Task: estimate the DFT (PBEsol) result for rock-salt TaC (space group Fm-3m).
Answer: lattice constant a 4.4391 Å
When it is measured, a = 4.455 Å.

Q: What does hybrid DFT (HSE06) give for missing O atom with F added, near the boundary of amorphous SiO2 on amorphous InGaZnO4 (2.2 Å from interface 1 on the amorphous InGaZnO4 side) (remark: one site in one model; a lower structure may be missing; not checked against measurements)?
A: The binding energy (positive if bound) relative to a free F atom (Fermi level at the VBM of amorphous InGaZnO4) is 2.78 eV and the binding energy (positive if bound) relative to a free F atom (Fermi level at mid-gap of amorphous InGaZnO4) is 4.09 eV.

Q: What does r2SCAN+rVV10 give for the reaction Hf(NMe2)4 → Hf(NMe2)3* + NMe2* (Hf(NMe2)4 = tetrakis(dimethylamido)hafnium) at a full inhibitor layer of iodoethane (bound by EtI → C2H5* + I*; 2.7 per nm²), less one molecule per cell, on bare Cu(111) surface (lateral cell area: 1.48 nm²) (remark: not checked against measurements; the inhibitors move aside, over an unknown barrier)?
A: The transition-state energy (relative to the separated reactants) is -0.01 eV, the activation barrier (from the adsorbed state) is 1.08 eV and the reaction energy (from the separated reactants to the adsorbed products) is -0.05 eV.

Q: What does r2SCAN+rVV10 give for titanium-doped ZrO2 in the polar Pca2_1 phase, Ti on 9.38% of cation sites (fully relaxed Zr29Ti3O64 supercell, one special quasi-random structure) (remark: not checked against measurements)?
A: The mean optical permittivity is 5.19.

Task: estimate the LC-ωPBE-D3(BJ)/SMD//B3LYP-D4 result for the aqueous oxidation of the Si-Si bond of SiH2(OH)-SiH2CH3 (a cluster model of carbon-doped silicon) by H2O2 (extra explicit H2O: 3, etchant: 1 mol/L, reaction type: multistep oxidation) (remark: this method missed its lab check).
Answer: Gibbs energy of the reactant complex relative to the separated reactants (25 °C) 26.9 kJ/mol, Gibbs energy of the first transition state relative to the separated reactants (Si-O forms and 2 H transfers, 25 °C) 88.8 kJ/mol, Gibbs energy of the intermediate relative to the separated reactants (adduct, 25 °C) 90.4 kJ/mol, Gibbs energy of the second transition state relative to the separated reactants (Si-O forms, Si-Si breaks, O-O breaks and H transfer, 25 °C) 133.1 kJ/mol and Gibbs energy of the product complex relative to the separated reactants (25 °C) -517.1 kJ/mol

Q: What does LAK on r2SCAN geometries give for an O atom (bonded to 1 In, 1 Ga and 2 Zn at 1.92 to 2.10 Å) in amorphous multicomponent oxide with In, Ga and Zn cations in a mole ratio of 4:2:3 (pristine, quenched model 5) (remark: such values missed their lab check; a learned potential made the glass; the sign means little, as η is near 1)?
A: The quadrupole coupling C_Q of ¹⁷O is 1.46 MHz.

Task: estimate the harmonic transition-state theory on optB88-vdW//rev-vdW-DF2 result for SiCl(ads) + H(ads) → HCl(ads) + Si(ads) on Si-terminated tetragonal MoSi2(112) (remark: the same calculation in rev-vdW-DF2 missed its lab check on barriers; the surface itself rearranges).
Answer: log10 of the forward rate constant in s⁻¹ (200 °C, per site at unit coverages) -2.1, log10 of the forward rate constant in s⁻¹ (300 °C, per site at unit coverages) 0.6, log10 of the forward rate constant in s⁻¹ (400 °C, per site at unit coverages) 2.6 and log10 of the backward rate constant in s⁻¹ (300 °C, per site at unit coverages) 9.5

Q: What does HSE06 + Boltzmann transport with a constant mean free path give for TiIr (space group P4/mmm) (r2SCAN structure) (remark: not checked against measurements; the lattice has imaginary phonons at 295 K in one or more functionals)?
A: The transverse orbital magnetoresistance Δρ/ρ (averaged over three axes, with field times mean free path at 100 T nm) is 0.35 %, the transverse orbital magnetoresistance Δρ/ρ (averaged over three axes, with field times mean free path at 1000 T nm) is 15 %, the longitudinal orbital magnetoresistance Δρ/ρ (averaged over three axes, with field times mean free path at 100 T nm) is 0.094 % and the longitudinal orbital magnetoresistance Δρ/ρ (averaged over three axes, with field times mean free path at 1000 T nm) is 2.9 %.